PBEsol run on trigonal TaNbC (P3m1) finished: volume = 13.7 Å³ per atom
r2SCAN run on YRhZnCd3 (R3m) finished: volume = 19.0 Å³ per atom
r2SCAN run on tetragonal MoCu₄ (I4/mmm) finished: volume = 12.3 Å³ per atom
SevenNet-l3i5+D3(BJ) (machine-learned potential) run on chalcopyrite silver aluminum disulfide finished: volume = 20.9 Å³ per atom [experiment: volume 20.80 Å³/atom (diffraction)]
r2SCAN run on orthorhombic Fe₅Si₃ (Cmmm) finished: volume = 10.4 Å³ per atom [experiment: Fe5Si3 (P63/mcm): volume 11.58 Å³/atom (diffraction)]
PBEsol run on hexagonal Ti₂PtAgAl₂ (P6̄m2) finished: volume = 15.5 Å³ per atom
r2SCAN run on monoclinic FePtNi₄ (P2/m) finished: volume = 11.7 Å³ per atom
PBEsol run on triclinic Co₂Pt₃NiCu₂ (P1̄) finished: volume = 12.6 Å³ per atom
MACE-MPA-0 (machine-learned potential) run on tetragonal ScZrRuCo (P4mm) finished: volume = 16.5 Å³ per atom
PBEsol run on trigonal Ta₄W₅ (P3̄m1) finished: volume = 16.4 Å³ per atom
r2SCAN+rVV10 run on KMnF4 (P21/c) finished: volume = 13.8 Å³ per atom [experiment: volume 14.15 Å³/atom (293 K, diffraction)]
LDA run on rhombohedral cadmium(II) chloride (R3̄m) finished: volume = 22.8 Å³ per atom [experiment: volume 24.94 Å³/atom (diffraction)]
PET-OMat-S (machine-learned potential) run on rhombohedral SrCa₂Zn₂Ga₇ (R3̄m) finished: volume = 20.8 Å³ per atom
r2SCAN run on monoclinic Ni₇RhPd₂ (C2) finished: volume = 11.9 Å³ per atom
PET-OMat-S+D3(BJ) (machine-learned potential) run on rhombohedral YHI₂ (R3m) finished: volume = 25.7 Å³ per atom
r2SCAN run on trigonal HgBi₂ (P3̄m1) finished: volume = 33.9 Å³ per atom